DFT results

Q: What does SOGGA11 give for δ′-Ti₂N ((100) in-plane biaxial strain of -3%)?
A: The cell volume per atom is 12 Å^3/atom.
Experiment gives unstrained Ti2N (I41/amd) a volume of 12.58 Å³/atom (diffraction).